Calculated properties

Crystal  Symmetry  Case  experimental value  Theory  Remark  Result
4H-carborundum  -  -0.5% biaxial strain in the (10-10) plane  unstrained SiC (4H, P63mc): a = 3.073, c = 10.115 Å, density = 3.22 g/cm³ (298 K, from lattice parameters)  DFT-PBEsol  -  lattice constant c 10.04 Å; density 3.231 g/cm³; mean distance to the nearest neighbour 1.882 Å; shortest distance from Si to its first shell of neighbours 1.881 Å; longest distance from Si to its first shell of neighbours 1.890 Å; strain normal to the (10-10) plane 0.180 %
hexagonal ZrSiC2  P63mc  -  -  DFT-PBEsol  doubtful  lattice constant c 10.84 Å
Li2TiF6  P42/mnm  -1.5% uniaxial strain along [100]  unstrained Li2TiF6 (P42/mnm): a = 4.63, c = 8.935 Å (diffraction)  DFT-PBE  -  lattice constant c 9.078 Å; density 2.912 g/cm³; mean distance to the nearest neighbour 1.924 Å; shortest distance from Li to its first shell of neighbours 2.043 Å; longest distance from Li to its first shell of neighbours 2.120 Å; mean transverse strain 0.441 %
AuCuSn8  C222  -  -  DFT-PBE  -  lattice constant c 6.534 Å; density 7.884 g/cm³; mean distance to the nearest neighbour 2.822 Å
BaCaHfZrO6  I-4  -0.5% biaxial strain in the (100) plane  -  DFT (r2SCAN)  -  lattice constant c 8.302 Å; density 6.574 g/cm³; mean distance to the nearest neighbour 2.181 Å; shortest distance from Hf to its first shell of neighbours 2.064 Å; longest distance from Hf to its first shell of neighbours 2.078 Å; strain normal to the (100) plane 0.373 %
tetragonal NbTaAl2Sr4O12  I4/mmm  -  -  DFT-PBE  doubtful  lattice constant c 15.75 Å
trigonal Cu3CsO2  P-3m1  -  a = 5.25, c = 5.442 Å (diffraction)  DFT-PBE  doubtful  lattice constant c 5.737 Å
tetragonal PbZrO3 (lead zirconium oxide)  P4mm  +0.75% biaxial strain in the (100) plane  unstrained PbZrO3 (Pbam): density = 8.3 g/cm³  DFT-PBE  -  lattice constant c 4.351 Å; density 7.607 g/cm³; mean distance to the nearest neighbour 2.149 Å; shortest distance from Pb to its first shell of neighbours 2.569 Å; longest distance from Pb to its first shell of neighbours 2.580 Å; strain normal to the (100) plane -0.499 %